Formula, Space group, Method, ΔHf [eV per atom], measured
monoclinic RbAl2F7, P2/m, PBE0, -3.58, -
monoclinic KFeO2, C2, r²SCAN+U, -1.65, "KFeO2 (Pbca): formation enthalpy = -691 kJ/mol (298 K, thermochemical tables)"
rhombohedral NaInSe2, R-3m, r2SCAN, -1.01, -
monoclinic NaGeO(AsO4), C2/c, PBEsol, -1.61, -
rhombohedral CsTl4F5, R-3m, HSE06, -1.88, -
monoclinic NiSnO2(OH)2, P2_1, r²SCAN+rVV10, -1.43, -
monoclinic Sr2Lu6O11, C2/m, r2SCAN, -3.66, -
LiNiCuAs, P4/nmm, PBE, -0.25, -
Sr2Mn2CmO7, I4/mmm, r2SCAN, -2.82, -
hexagonal TiTcSi, P-62m, r2SCAN, -0.90, -
LiCa2Pt2, Immm, r2SCAN, -0.89, -
monoclinic GaNbO4, Cm, r²SCAN+U, -2.54, -